formula, space group, method, remark, result, observed
rhombohedral Mg2HgBeS4, "R3m, no. 160", SevenNet-l3i5 (machine-learned potential), -, c44 15.58 GPa; isotropic Poisson ratio (VRH) 0.368; longitudinal acoustic velocity (polycrystalline average) 4.608 km s⁻¹; shear sound speed (polycrystalline) 2.108 km s⁻¹; θD^el 253.3 K, -
NbMo2RuN4, P3m1, PET-MAD-S 1.6 (machine-learned potential), -, c44 176.6 GPa; isotropic Poisson ratio (VRH) 0.290; longitudinal acoustic velocity (polycrystalline average) 7.079 km s⁻¹; shear sound speed (polycrystalline) 3.847 km s⁻¹; θD^el 590.1 K, -
rhombohedral Cd3SrC4N8, "R-3m, no. 166", PET-OMAD-S (machine-learned potential), -, "c44 13.53 GPa; highest zone-center phonon frequency of the computed cell 2037 1/cm; E_mix (ref. CdCN2 and SrCN2, both R-3m) 11.33 meV/atom; isotropic Poisson ratio (VRH) 0.372; longitudinal acoustic velocity (polycrystalline average) 5.094 km s⁻¹; shear sound speed (polycrystalline) 2.301 km s⁻¹", -
Ba4LiZn, P4/mmm, PET-OMat-S (machine-learned potential), -, c44 8.45 GPa; isotropic Poisson ratio (VRH) 0.214; longitudinal acoustic velocity (polycrystalline average) 2.304 km s⁻¹; shear sound speed (polycrystalline) 1.390 km s⁻¹; θD^el 127.4 K, -
rhombohedral ordered Mg0.25Hg0.5Zn0.25Te, "R3m, no. 160", MACE-MPA-0 (machine-learned potential), -, c44 12.27 GPa; isotropic Poisson ratio (VRH) 0.320; longitudinal acoustic velocity (polycrystalline average) 3.029 km s⁻¹; shear sound speed (polycrystalline) 1.559 km s⁻¹; θD^el 159.4 K, -
tetragonal GaInMg5, "P4/mmm, no. 123", SevenNet-0 (machine-learned potential), -, c44 10.46 GPa; isotropic Poisson ratio (VRH) 0.369; longitudinal acoustic velocity (polycrystalline average) 4.056 km s⁻¹; shear sound speed (polycrystalline) 1.848 km s⁻¹; θD^el 217.9 K, -
tetragonal Au2HfSr, "P4/mmm, no. 123", SevenNet-l3i5 (machine-learned potential), -, c44 26.01 GPa; isotropic Poisson ratio (VRH) 0.376; longitudinal acoustic velocity (polycrystalline average) 3.109 km s⁻¹; shear sound speed (polycrystalline) 1.384 km s⁻¹; θD^el 163.1 K, -
trigonal Si3Ge2Sn, "P3m1, no. 156", GFN1-xTB (tight binding), -, "c44 27.88 GPa; isotropic Poisson ratio (VRH) 0.302; theoretical Vickers hardness (Hv, empirical model) 4.987 GPa; longitudinal acoustic velocity (polycrystalline average) 5.397 km s⁻¹; shear sound speed (polycrystalline) 2.874 km s⁻¹; θD^el 330.9 K", -
Cu2GaScTe4, I-4, MACE-MPA-0 (machine-learned potential), -, c44 17.52 GPa; isotropic Poisson ratio (VRH) 0.372; longitudinal acoustic velocity (polycrystalline average) 3.415 km s⁻¹; shear sound speed (polycrystalline) 1.539 km s⁻¹; θD^el 166.7 K, -
tetragonal InPd3Mg4, "P4/mmm, no. 123", PET-OMAD-S (machine-learned potential), doubtful: it relaxed to a cell whose proportions differ from the given one's by over 8%, c44 57.15 GPa; isotropic Poisson ratio (VRH) 0.342; longitudinal acoustic velocity (polycrystalline average) 4.293 km s⁻¹; shear sound speed (polycrystalline) 2.105 km s⁻¹; θD^el 274.2 K, -
Ta2P3, P-6m2, PET-MAD-S 1.6 (machine-learned potential), -, c44 83.44 GPa; isotropic Poisson ratio (VRH) 0.251; longitudinal acoustic velocity (polycrystalline average) 5.412 km s⁻¹; shear sound speed (polycrystalline) 3.121 km s⁻¹; θD^el 402.9 K, -
MgZnSe2, R3m, PET-OMat-S (machine-learned potential), -, c44 17.12 GPa; isotropic Poisson ratio (VRH) 0.318; longitudinal acoustic velocity (polycrystalline average) 4.338 km s⁻¹; shear sound speed (polycrystalline) 2.243 km s⁻¹; θD^el 254.7 K, -
tetragonal Ag2CaGeSi, "I4mm, no. 107", MACE-MPA-0 (machine-learned potential), -, c44 28.62 GPa; isotropic Poisson ratio (VRH) 0.319; longitudinal acoustic velocity (polycrystalline average) 4.135 km s⁻¹; shear sound speed (polycrystalline) 2.132 km s⁻¹; θD^el 260.5 K, -
cubic AgSc2Mg, "Fm-3m, no. 225", hybrid DFT (HSE06), -, c44 56.31 GPa; isotropic Poisson ratio (VRH) 0.262; longitudinal acoustic velocity (polycrystalline average) 5.178 km s⁻¹; shear sound speed (polycrystalline) 2.941 km s⁻¹; θD^el 350.2 K, -
tetragonal GaAuMg2Se4, "I-42m, no. 121", PET-OMat-S+D3(BJ) (machine-learned potential), -, c44 19.55 GPa; isotropic Poisson ratio (VRH) 0.367; longitudinal acoustic velocity (polycrystalline average) 3.871 km s⁻¹; shear sound speed (polycrystalline) 1.776 km s⁻¹; θD^el 203.6 K, -
cubic Pd2YMg, "Fm-3m, no. 225", DFT (PBEsol), -, c44 30.02 GPa; isotropic Poisson ratio (VRH) 0.384; longitudinal acoustic velocity (polycrystalline average) 4.259 km s⁻¹; shear sound speed (polycrystalline) 1.850 km s⁻¹; θD^el 235.4 K, -
tetragonal CuNb8, "I4/mmm, no. 139", PET-OMat-S (machine-learned potential), -, c44 34.33 GPa; isotropic Poisson ratio (VRH) 0.398; longitudinal acoustic velocity (polycrystalline average) 5.112 km s⁻¹; shear sound speed (polycrystalline) 2.105 km s⁻¹; θD^el 272.0 K, -
Mg2Cu3Bi, R-3m, MACE-MPA-0 (machine-learned potential), -, c44 14.00 GPa; isotropic Poisson ratio (VRH) 0.338; longitudinal acoustic velocity (polycrystalline average) 3.515 km s⁻¹; shear sound speed (polycrystalline) 1.738 km s⁻¹; θD^el 218.4 K, -
CsKSe, F-43m, DFT (PBEsol), -, c44 3.95 GPa; isotropic Poisson ratio (VRH) 0.347; longitudinal acoustic velocity (polycrystalline average) 2.619 km s⁻¹; shear sound speed (polycrystalline) 1.267 km s⁻¹; θD^el 121.4 K, -
α-cristobalite SiO2, "P4_12_12, no. 92", DFT (PBEsol), -, c44 71.08 GPa; isotropic Poisson ratio (VRH) -0.226; longitudinal acoustic velocity (polycrystalline average) 5.491 km s⁻¹; shear sound speed (polycrystalline) 4.226 km s⁻¹; θD^el 546.2 K, "C44 = 67.2 GPa (single crystal, Brillouin scattering), Poisson's ratio = -0.164 (Hill average of Brillouin-scattering elastic constants), Debye temperature = 475 K (α-cristobalite, calorimetric, low-temperature limit, approximate); SiO2 (amorphous): longitudinal speed of sound = 5.968 km/s (293 K, fused silica), transverse speed of sound = 3764 m/s, or 3.764 km/s (293 K)"
ZrNbN2, P-6, PET-MAD-S 1.6 (machine-learned potential), -, c44 158.5 GPa; isotropic Poisson ratio (VRH) 0.247; longitudinal acoustic velocity (polycrystalline average) 7.896 km s⁻¹; shear sound speed (polycrystalline) 4.575 km s⁻¹; θD^el 655.4 K, -
tetragonal ordered In0.2Ga0.8N, "I-4, no. 82", PET-OMAD-S (machine-learned potential), -, "c44 118.4 GPa; isotropic Poisson ratio (VRH) 0.287; theoretical Vickers hardness (Hv, empirical model) 12.61 GPa; longitudinal acoustic velocity (polycrystalline average) 6.633 km s⁻¹; shear sound speed (polycrystalline) 3.625 km s⁻¹; θD^el 524.0 K", -
trigonal Ga5InAs3Sb3, "P3m1, no. 156", N12, -, "c44 30.19 GPa; isotropic Poisson ratio (VRH) 0.250; theoretical Vickers hardness (Hv, empirical model) 4.960 GPa; longitudinal acoustic velocity (polycrystalline average) 4.236 km s⁻¹; shear sound speed (polycrystalline) 2.444 km s⁻¹; θD^el 270.9 K", -
rhombohedral ordered Cd0.2Hg0.8S0.4Se0.6, "R3m, no. 160", PET-OMAD-S (machine-learned potential), -, c44 12.18 GPa; isotropic Poisson ratio (VRH) 0.376; longitudinal acoustic velocity (polycrystalline average) 3.119 km s⁻¹; shear sound speed (polycrystalline) 1.392 km s⁻¹; θD^el 155.4 K, -